Simulation summary

Q: What does DFT (r2SCAN) give for a neutral vacant Hf site (Va_Hf) (site 2 of 2) in Hf2CSn (space group R3m) (28-atom cell)?
A: The density of states within about 0.4 eV of the Fermi energy is 0.320 states/eV per atom.

Q: What does HISS give for the (110) surface of K3BP2 (space group C2/c) (12.3 Å film)?
A: The E_vac − E_VBM is 3.31 eV.

Q: What does DFT (r2SCAN) give for a neutral F vacancy in K2VFCl4 (space group P4/mmm) (32-atom cell)?
A: The mean radial shift ⟨Δr⟩ of the defect's first neighbours (negative if inward) is 0.170 Å and the maximum host-atom displacement is 0.170 Å.

Q: What does TM give for Mo4W4VNb3Ta4 (space group Amm2) (remark: doubtful: it includes the strain energy of another functional's geometry)?
A: The energy relative to the composition-weighted average of TaNbWMo and TaVWMo in their Cmmm forms is 6.835 meV per atom.

Q: What does DFT (r2SCAN) give for AcOH (space group F-43m)?
A: The unit-cell parameter a is 5.901 Å.

Task: estimate the HSE12s result for the (11-20) surface of ZrNbCAs (space group P-3m1) (8.4 Å film) (remark: doubtful: the differences between the cells may be largely numerical noise or rounding).
Answer: E_vac − E_F 3.95 eV

Task: estimate the DFT-PBEsol result for a (100) slab of BiZrHf (space group I4mm) (11.2 Å film).
Answer: surface formation energy 1.66 J/m^2

Task: estimate the hybrid DFT (HSE06) result for Nb substituting for Mg (4-fold site) in Mg2SiO4 (space group Cmc21) (1 in 12) (remark: doubtful: the cells may differ in a second way, such as a distortion that only some of them made, so their differences needn't come from the stated change).
Answer: ⟨d_NN⟩ (dopant site, 4-fold coordination) 2.224 Å

Task: estimate the LC-ωPBE result for neutral antisite S on the Sn sublattice (S_Sn) (site 2 of 2) in Sn2Hf3S5Se5 (space group P3m1) (45-atom cell).
Answer: theoretical maximum gap around the Fermi energy 5.502 eV and theoretical highest occupied to lowest unoccupied eigenvalue gap 5.502 eV

Q: What does DFT (r2SCAN) give for a (001) slab of FeCa3N3 (space group Cmcm) (12.4 Å film)?
A: The magnetic moment is 0.43 μ_B/atom.

Task: estimate the r2SCAN+SOC result for Sc5ZrP6 (space group C2/m) (remark: doubtful: it includes the strain energy of another functional's geometry).
Answer: E_f -1.70 eV/atom

Task: estimate the DFT (r2SCAN) result for Y2ScAu2 (space group P4/mbm).
Answer: density of states within about 0.2 eV of the Fermi energy 1.380 states/eV per atom

Task: estimate the DFT-PBEsol result for the (110) surface of MoGaO3 (space group C2/c) (13.4 Å film) (remark: not the ground state).
Answer: highest spin magnetic moment among all atomic sites 1.812 μ_B

Q: What does DFT-PBEsol give for the (001) surface of PtCu (space group I41/amd) (20.9 Å film)?
A: The density of states within about 0.2 eV of the Fermi energy is 1.013 states/eV per atom.

Task: estimate the r2SCAN+D3(BJ) result for a (100) slab of SnAgPd4 (space group C2/m) (4.2 Å film) (remark: doubtful).
Answer: density of states within about 0.2 eV of the Fermi energy 0.644 states/eV per atom

Q: What does vdW-DF2 give for pentacopper silicide (Cu5Si) (space group P-62m)?
A: The density of states within about 0.4 eV of the Fermi energy is 0.322 states/eV per atom.

Task: estimate the PET-OMAD-S (machine-learned potential) result for CuIrS2 (space group C2/m).
Answer: B_0 124 GPa

Q: What does DFT (LDA) give for neutral antisite In on the Te sublattice (In_Te) in Ga3InTeSe3 (space group P3m1) (32-atom cell) (remark: doubtful: the moment doesn't fit the electron count, so bands are partly filled on this k-mesh)?
A: The M_tot per cell is 0.556 μ_B and the highest spin magnetic moment among all atomic sites is 0.198 μ_B.

Q: What does DFT (r2SCAN) give for a (010) slab of FeSbSe (space group P21/c) (6.0 Å film)?
A: The mean nearest-neighbour distance is 2.366 Å, the height difference between the highest and lowest nuclei in the film is 4.849 Å and the closest atom–atom distance is 2.270 Å.

In the lab, Si3N4 (amorphous) shows a band gap of 5.0 eV (stoichiometric).
Q: What does hybrid DFT (HSE06) give for beta-silicon nitride?
A: The theoretical maximum gap around the Fermi energy is 5.850 eV and the theoretical highest occupied to lowest unoccupied eigenvalue gap is 5.850 eV.

Experiment gives undoped CdSiAs2 (I-42d) a band gap of 1.55 eV.
Q: What does DFT-PBEsol give for a Fe dopant on a Cd site (Fe_Cd) in chalcopyrite cadmium silicon arsenide (1 in 8) (remark: doubtful)?
A: The theoretical maximum gap around the Fermi energy is 0.252 eV.

Task: estimate the hybrid DFT (HSE06) result for a Hg dopant on a Zn site (Hg_Zn) in Zn2BaSi2O7 (space group Cmcm) (8.33% Hg).
Answer: theoretical maximum gap around the Fermi energy 4.733 eV and theoretical highest occupied to lowest unoccupied eigenvalue gap 4.733 eV

Task: estimate the hybrid DFT (HSE06) result for In2CuCa (space group Cmcm).
Answer: theoretical band gap 0.00 eV

Task: estimate the DFT (r2SCAN) result for a (001) slab of Ga2CuBa (space group Cmcm) (10.6 Å film).
Answer: surface formation energy 0.87 J/m^2